DFT results

1. rock salt scandium monoarsenide [Fm-3m], at 15 GPa: r2SCAN cell volume per atom 18 Å³ per atom [experimental value: ScAs (Fm-3m) at ambient pressure: volume 20.39 Å³/atom (diffraction)]
2. δ′-NbN [P63/mmc], +2.4% biaxial strain in the (0001) plane, other dimensions held: r2SCAN DOS near E_F (about ±0.2 eV) 0.195 states/eV per atom, average Fermi velocity 4.555 10⁵ m/s, elastic strain energy 30.24 meV atom⁻¹, average in-plane stress (tensile positive) 17.95 GPa